WHfO₄ [#113] / DFT-LDA / density of states within about 0.4 eV of the Fermi level: 0.379 states/eV per atom
TiSnTaS6 [P3m1], neutral Ti interstitial, 36-atom cell, from the pure elements / PBE+D3(BJ) / formation energy: -1.9 eV
CaBiS2F [P4/nmm], sheet, 2 layers / PBE+D3(BJ) / electron affinity: 4.4 eV
Sc₂GaAlO₆ [#146], neutral aluminum monovacancy (V(Al)), 40-atom supercell, referenced to the pure elements / DFT (PBEsol) / formation energy: 12.6 eV
L10 NiPd [#123] / PET-OMat-S (machine-learned potential) / volume: 13 Å³ per atom
L10 AuAg / DFT (PBE) / formation energy: -0.1 eV per atom; vs experimental value: Ag0.5Au0.5 (alloy, Fm-3m): formation enthalpy = -0.95 kcal/mol, or -0.0412 eV/atom (solid solution)
(100) HfTi₃ surface [#44], thickness t = 9.0 Å / DFT (PBEsol) / surface energy: 2.0 J/m²
(110) Mn₂ZnAl surface [#123], thickness t = 7.7 Å / DFT (PBEsol) / density of states within about 0.2 eV of the Fermi level: 0.877 states/eV per atom / spin polarisation near the Fermi level: -27.56 % / largest spin moment on one atom: 3.043 μB
(010) Rh₂Sn surface [#62], thickness t = 6.3 Å / r2SCAN meta-GGA (remark: doubtful: it includes the strain energy of another functional's geometry) / surface energy: 1.7 J/m²
(001) Ti₂VN₃ surface [#139], thickness t = 12.5 Å / DFT (PBEsol) / density of states within about 0.2 eV of the Fermi level: 0.528 states/eV per atom
(001) rock-salt ZrN surface [#225], thickness t = 20.5 Å / PBE+rVV10L (remark: doubtful: it includes the strain energy of another functional's geometry) / surface energy: 1.7 J/m²
NiCu5 [Cmmm], (010) surface, 5.3 Å film / DFT (PBEsol) / work function: 4.8 eV
beta-H₂CdO₂, ultrathin sheet, 4-layer-thick film / r²SCAN+D3(BJ) / electron affinity: 2.1 eV
ZrGeO₄ [#119] / SevenNet-0 (machine-learned potential) / volume: 13 Å³ per atom; vs experimental value: ZrGeO4 (I41/a): volume = 10.41 Å³/atom (diffraction)
WS2, V substituting for W in a sheet, 14.3% V / HSE06 hybrid DFT (remark: doubtful: the step to a band edge, which was taken from another method's bands, may not hold here) / electron affinity: 5.7 eV
PbCaZr₂O₆ [#121] / DFT (PBE) / formation energy: -2.9 eV per atom